First-principles data

We ran hybrid DFT (HSE06) on the (110) surface of SrWO4 (Cmc21) (3.7 Å film) and found that its electron affinity χ is 1.29 eV. When Sr3Mg2Cd2La (I4mm) is calculated with DFT (r2SCAN), the crystal density is 4.167 g/cm^3, the mean nearest-neighbour distance is 3.482 Å, the a is 5.754 Å, the unit-cell parameter c is 32.51 Å, the mean nearest-neighbour (NN) distance of magnesium for a coordination number of 8 is 3.523 Å and the mean nearest-neighbour (NN) distance of cadmium for a coordination number of 8 is 3.524 Å. We ran hybrid DFT (HSE06) on As incorporated on the Ga sublattice in chalcopyrite GaCuTe2 (I-42d, #122) (substitution level 1/8) and found that its calculated widest band gap in the vicinity of the Fermi level is 0.993 eV and its calculated highest occupied to lowest unoccupied eigenvalue gap is 0.993 eV. As measured, undoped GaCuTe2 (chalcopyrite, I-42d) has a band gap of 1.24 eV. We ran PBEsol+DMFT on V3As2 (P4/m, #83) and found that its max. long-lived d moment (PM state) is 1.854 Bohr magnetons and its maximum equal-time d-shell moment is 2.501 Bohr magnetons. We ran DFT-PBEsol on TiSe (P-6m2, #187) and found that its average volume per atom is 16.5 Å³/atom. Experiment gives TiSe (P63/mmc) a volume of 17.06 Å³/atom (diffraction). We ran DFT (r2SCAN) on Fe incorporated on the Cr sublattice in CrV3 (P4/mmm, #123) (substitution level 1/8) and found that its a is 2.918 Å, its unit-cell parameter c is 5.944 Å, its average distance from the impurity site to the 8 nearest atoms is 2.502 Å and its atomic volume change ΔΩ/Ω0 is -0.511 %. When Sr2Ba2O3 (Cmm2, #35) is calculated with AM05, the orientationally averaged effective hole mass (harmonic average) is 0.995 m0, the VRH shear modulus G is 11.46 GPa, the Young's modulus (Voigt–Reuss–Hill average) is 31.55 GPa, the ω_max(Γ) of the simulation cell is 356.0 cm⁻¹, the Poisson's ratio from the Hill-averaged bulk and shear moduli is 0.377 and the longitudinal wave velocity of the polycrystalline aggregate is 3.723 km s⁻¹. When neutral Ti on the Pt site (site 2 of 5) in Pt12NbTi3 (P4/mmm, #123) (32-site supercell, all Δμ = 0 relative to the elemental phases) is calculated with N12 (remark: doubtful: it includes the strain energy of another functional's geometry), the E_form is -0.73 eV. When the (10-10) face of NiHf6Se2 (P-62m, #189) (d_slab = 12.7 Å) is calculated with PBEsol+DMFT, the calculated VBM–CBM gap is 0.00 eV. When IrPTe (P21/c, #14) is calculated with optPBE-vdW, the average volume per atom is 20.0 Å³/atom. When a neutral Sc vacancy (site 3 of 3) in Sc3HfSn2C2 (P3m1) (32-atom cell) is calculated with DFT (r2SCAN), the density of states within about 0.4 eV of the Fermi energy is 0.352 states/eV per atom. When Ca5LaN4 (C2/m) is calculated with PET-OMat-S (machine-learned potential), the VRH shear modulus G is 29.37 GPa, the Young's modulus (Voigt–Reuss–Hill average) is 71.54 GPa, the Poisson's ratio from the Hill-averaged bulk and shear moduli is 0.218, the longitudinal wave velocity of the polycrystalline aggregate is 5.076 km s⁻¹, the vt (polycrystal) is 3.049 km s⁻¹ and the Debye characteristic temperature from elastic data is 365.2 K. When Al2ScN3 (I-4m2, #119) is calculated with mBJ, the calculated widest band gap in the vicinity of the Fermi level is 3.761 eV and the calculated highest occupied to lowest unoccupied eigenvalue gap is 3.761 eV. When K2NaIrCl6 (I4/m) is calculated with ωB97X, the calculated widest band gap in the vicinity of the Fermi level is 8.661 eV and the calculated highest occupied to lowest unoccupied eigenvalue gap is 8.661 eV. We ran DFT (r2SCAN) on MnIr3 (Pm-3m) and found that its density of states within about 0.4 eV of the Fermi energy is 0.979 states/eV per atom, its spin polarisation near the Fermi level is 55.60 % and its max. atomic spin moment ms is 3.303 Bohr magnetons. We ran r2SCAN+D3(BJ) on Hf3TiS2Se6 (C2) and found that its average volume per atom is 23.6 Å³/atom. When a neutral vacancy on the Sc sublattice in ordered Sc0.8Al0.2N (I4/m, #87) (30-atom supercell) is calculated with DFT (r2SCAN), the mean radial shift ⟨Δr⟩ of the defect's first neighbours (negative if inward) is 0.129 Å and the max. displacement of host atoms is 0.208 Å. When Hg2Cd3Se2Te3 (Cm, #8) is calculated with DFT (r2SCAN), the me* is 0.03 m0. When the (100) surface of Cu2SnS3 (Cmc21) (11.4 Å film) is calculated with PET-MAD-S 1.6 (machine-learned potential), the surface energy γ is 0.30 J/m2. When P incorporated on the B sublattice in Pt2SrB (P3212, #153) (substitution level 1/9) is calculated with r2SCAN+SOC, the density of states within about 0.4 eV of the Fermi energy is 0.325 states/eV per atom. When MoPd3 (I4/mmm) is calculated with MEAM (force field), the VRH shear modulus G is 60.23 GPa, the Young's modulus (Voigt–Reuss–Hill average) is 165.2 GPa, the C11 is 262.1 GPa, the C12 is 186.6 GPa, the C13 is 194.1 GPa and the C33 is 254.4 GPa. When the (001) surface of BiAsS3 (Pnma) (6.5 Å film) is calculated with HISS, the electron affinity χ is 4.54 eV. When the (010) face of BaAsF (C2/m, #12) (d_slab = 8.9 Å) is calculated with DFT (r2SCAN), the mean nearest-neighbour distance is 2.542 Å, the vertical distance between the film's topmost and bottommost nuclei is 6.434 Å and the smallest interatomic separation is 2.477 Å. We ran hybrid DFT (HSE06) on the (110) face of ordered AgTe0.5S0.5 (Cmc21, #36) (d_slab = 4.1 Å) and found that its calculated direct band gap is 2.645 eV. When SnCs2Cl6 (P-3m1, #164) is calculated with DFT-PBEsol, the VRH shear modulus G is 4.55 GPa, the Young's modulus (Voigt–Reuss–Hill average) is 11.92 GPa, the C11 is 27.98 GPa, the C12 is 8.95 GPa and the C13 is 3.35 GPa. When the (010) face of CoSc4Sb (C2/c, #15) (d_slab = 12.2 Å) is calculated with SCAN+rVV10 (remark: doubtful: it includes the strain energy of another functional's geometry), the surface energy γ is 1.00 J/m2. We ran rev-vdW-DF2 on the (010) face of NiHfP (Pnma, #62) (d_slab = 3.7 Å) and found that its WF is 4.53 eV. When a neutral Ag vacancy (4-fold site) in Ba2Ag3In4Ga (P-4m2) (30-atom cell) is calculated with WC, the density of states within about 0.4 eV of the Fermi energy is 0.560 states/eV per atom. When Al3Ni2Co4Ti3 (P4mm, #99) is calculated with DFT-PBEsol (remark: doubtful), the max. atomic spin moment ms is 0.143 Bohr magnetons. We ran sX-LDA on the (100) face of RhCs4O4 (I4/m, #87) (d_slab = 12.9 Å) (remark: not the ground state) and found that its electron affinity χ is 1.25 eV. We ran DFT-PBEsol on neutral Pt on the Al site in Al2PtRu (P4/mmm, #123) (32-atom supercell) and found that its density of states within about 0.4 eV of the Fermi energy is 0.250 states/eV per atom. When Mg2HgZnS4 (I-42m) is calculated with PET-OMat-S+D3(BJ) (machine-learned potential), the C44 is 28.40 GPa, the Poisson's ratio from the Hill-averaged bulk and shear moduli is 0.355, the longitudinal wave velocity of the polycrystalline aggregate is 4.637 km s⁻¹, the vt (polycrystal) is 2.200 km s⁻¹ and the Debye characteristic temperature from elastic data is 261.7 K.